Simulation summary

Crystal & Space group & System & Functional & Remark & Highest zone-center phonon frequency [cm⁻¹] & measured \\
\hline
iron platinum & Pm-3m & constrained to the FeCo lattice & EAM (force field) & without LO-TO splitting & 276 & - \\
RuNiCu2 & Pmm2 & - & MACE-MPA-0 (machine-learned potential) & without LO-TO splitting & 221 & - \\
zinc silicon nitride & P3m1 & +1.2% biaxial strain parallel to (0001) & PET-OMat-S (machine-learned potential) & without LO-TO splitting & 976 & - \\
sylvanite AuAgTe4 & - & - & PBEsol & without LO-TO splitting & 169 & highest zone-centre phonon 158 cm⁻¹ (300 K, polarized Raman) \\
IrPtSi2 & Pmm2 & - & PET-OMat-S (machine-learned potential) & without LO-TO splitting & 370 & - \\
LiHTaNbO6 & R3 & - & SevenNet-0 (machine-learned potential) & without LO-TO splitting & 1286 & - \\
KRbSn2O3 & R-3m & +1.6% biaxial strain parallel to (0001) & LDA & without LO-TO splitting & 693 & - \\
H2TaNbO6 & R3 & - & MACE-MPA-0 (machine-learned potential) & without LO-TO splitting & 1251 & - \\
NaCuRe2O8 & I-4 & - & PBEsol & without LO-TO splitting & 1054 & - \\
MgCd2SSe2 & Imm2 & -2.4% biaxial strain parallel to (001) & PET-OMAD-S (machine-learned potential) & without LO-TO splitting & 334 & - \\
MoSeTe & P63mc & - & rVV10 & without LO-TO splitting & 302 & - \\
magnesium oxide & P42/mnm & - & PBEsol & without LO-TO splitting & 608 & MgO (rocksalt, Fm-3m): highest zone-centre phonon 396 cm⁻¹ (single crystal, 300 K, infrared spectroscopic ellipsometry) \\
PbHgSeTe & P3m1 & - & PBEsol & without LO-TO splitting & 145 & - \\
yttrium platinum antimonide & F-43m & - & AM05 & without LO-TO splitting & 185 & - \\
ScInN2 & P4/mmm & ε = +3.6% along [110], all other strain components zero & LDA & without LO-TO splitting & 516 & - \\
IrMo2Al & P4/mmm & - & PBEsol & without LO-TO splitting & 362 & - \\
RuCoAl2 & P4/mmm & under 6 GPa pressure & PET-OMat-S (machine-learned potential) & without LO-TO splitting & 385 & - \\
SiGe & Pmm2 & +1.6% biaxial strain in the (001) plane & GFN1-xTB (tight binding) & without LO-TO splitting & 389 & Si0.5Ge0.5 (diamond-type random alloy, Fd-3m): highest zone-centre phonon 490 cm⁻¹ (film, 300 K, Raman scattering) \\
HgZnTe2 & P-4m2 & ε_[110] = -0.75%, uniaxial & PBEsol & without LO-TO splitting & 175 & - \\
PZT 50/50 & P4mm & - & PET-OMat-S (machine-learned potential) & without LO-TO splitting & 795 & - \\
Ti5Co11 & P4mm & - & MEAM (force field) & without LO-TO splitting & 353 & - \\
NaBaCeAsO6 & F-43m & -4.5% (001) biaxial strain, out-of-plane dimension fixed & PBEsol & without LO-TO splitting & 893 & - \\
In5BP6 & Cm & - & PBEsol & without LO-TO splitting & 581 & - \\
W2RuIrO8 & Cmm2 & - & PET-OMat-S (machine-learned potential) & without LO-TO splitting & 806 & - \\